First-principles data

Mo3MnSi8 in C2/m was studied in r2SCAN meta-GGA, where its formation energy from the elements equals -0.36 eV atom⁻¹.
YPaO4 in I4_1/amd was studied in DD-RSH-CAM with spin-orbit coupling, where its computed bandgap difference (lowest direct − fundamental, DD-RSH-CAM) equals 0.25 eV.
CsSbS2 in C2/c was studied in r2SCAN+rVV10, where its mass per unit volume equals 3.73 g/cm^3, its energy relative to competing phases equals 27 meV/atom and its atomisation energy per atom equals 3.30 eV atom⁻¹.
W4ReSi10 in I4/m was studied in MS2, where its formation energy from the elements equals -0.19 eV atom⁻¹.
MgTe2O5 in Pbcn was studied in r2SCAN+rVV10, where its magnetic moment per atom equals 0.00 Bohr magnetons per atom.
Ni in P63/mmc was studied in r2SCAN meta-GGA, where its formation energy from the elements equals 0.02 eV atom⁻¹.
MnPd3 in P63/mmc was studied in r2SCAN meta-GGA, where its magnetic moment per atom equals 1.26 Bohr magnetons per atom.
molybdenum digermanide (MoGe2) in Fddd was studied in r2SCAN meta-GGA, where its average volume per atom equals 15.0 Å³/atom. Experimentally, MoGe2 (Pnma) has a volume of 15.65 Å³/atom (diffraction).
TiV2AlB4 in P6_3/mmc was studied in DFT (PBEsol), where its average volume per atom equals 9.8 Å³/atom.
Sc2TeSe2 in Fdd2 was studied in a fit to the RPA's screening (on r2SCAN's bands), where its inverse screening length equals 1.23 Å⁻¹.
Within r2SCAN+U, the (211) surface of CaCu3O4 in Pm-3n is found to have a surface energy σ of 1.23 J/m2.
Within r2SCAN+rVV10, Cd2SnGeN4 in Pc is found to have a mass per unit volume of 6.89 g/cm^3, an energy relative to competing phases of 41 meV/atom and an atomisation energy per atom of 3.70 eV atom⁻¹.
Ba4Y3H17 in R-3 was studied in r2SCAN meta-GGA, where its modulus of rigidity equals 30 GPa and its Young's modulus equals 74 GPa.
SrAl12Sb6Se10 in I-43m was studied in r2SCAN+rVV10, where its modulus of rigidity equals 23 GPa and its Young's modulus equals 60 GPa.
CuNbF8 in P-1 was studied in r2SCAN+rVV10, where its maximum atomic magnetic moment μ_max equals 1.18 μ_B, its μ0M equals 0.00 T and its energy of the lowest non-ferromagnetic order relative to the ferromagnetic state equals -110 meV per magnetic atom.
LiCu2Al in Fm-3m was studied in r2SCAN meta-GGA, where its incompressibility equals 99 GPa.
Within DFT (PBEsol), Sr3Ir5Te13 in C2/m is found to have a formation energy from the elements of -0.61 eV atom⁻¹.
The (100) surface of Bi2MgS4 in Fd-3m was studied in r2SCAN meta-GGA, where its surface energy σ equals 0.36 J/m2.
Within AMSET in r2SCAN with spin-orbit coupling, sodium arsenide (Na3As) in P6_3/mmc (temperature: 300, carriers: electrons, doping: 19) is found to have an electron mobility at room temperature (AMSET) of 359 cm2/V·s, an AMSET thermopower at n = 10¹⁹ cm⁻³ and T = 300 K of -79 μV K⁻¹ and an n-type PF_max at room temperature calculated with AMSET of 4.9 μW/(cm K²).
The (01-12) surface of Ca3V2O8 in R-3c was studied in r2SCAN meta-GGA (remark: perhaps lowered by a distortion), where its surface energy σ equals 1.05 J/m2.
Within r2SCAN+rVV10, the (0001) surface of Rb2Na in P6_3/mmc is found to have a WF of 2.32 eV.
Within r2SCAN meta-GGA, Ti4O5 in I4/m is found to have a formation energy from the elements of -2.95 eV atom⁻¹.
HoSc3Se in Cmcm was studied in r2SCAN meta-GGA, where its mass per unit volume equals 5.37 g/cm^3, its energy relative to competing phases equals 121 meV/atom and its DOS at EF equals 0.74 per eV per atom.
The (110) surface of BaIrSb2 in Cmcm was studied in r2SCAN+rVV10, where its surface energy σ equals 0.86 J/m2.
Within HSE06, as a correction to r2SCAN+rVV10, the (100) surface of rutile germanium dioxide is found to have a HSE06 ionization potential of 9.58 eV and an EA (HSE06, most stable surface) of 5.76 eV.
The (001) surface of Sr3Ir8Ge7Si in P4mm was studied in BEEF-vdW, on RPBE's structures, where its BEEF-vdW hydrogen adsorption energy E_ads equals 0.30 eV, its CO adsorption energy (BEEF-vdW) equals -0.07 eV and its hydrogen adsorption energy minus CO adsorption energy calculated with the BEEF-vdW functional equals 0.37 eV.
Within HSE06 hybrid DFT, MgNiGa2(BO3)4 in P-1 is found to have a computed VBM–CBM gap of 1.76 eV.
Within r2SCAN+rVV10, Sn2Ta3HS6 in P63/mcm is found to have a formation energy from the elements of -0.89 eV atom⁻¹.
NbPd2Pt in I-4m2 was studied in r2SCAN meta-GGA, where its mass per unit volume equals 13.53 g/cm^3, its energy relative to competing phases equals -3 meV/atom, its atomisation energy per atom equals 5.64 eV atom⁻¹ and its DOS at EF equals 0.39 per eV per atom.
The (100) surface of Li2MgMn3O8 in P4_332 was studied in r2SCAN meta-GGA, where its ionization energy equals 5.54 eV.
The (102) surface of MgRh2IrSnGe in Pnma was studied in r2SCAN meta-GGA, where its surface energy σ equals 1.39 J/m2.
Li10BaLa4Al4SiO20 in Cm (site: La1) was studied in r2SCAN+U ΔSCF, where its Stokes shift of Ce(III) luminescence equals 0.27 eV.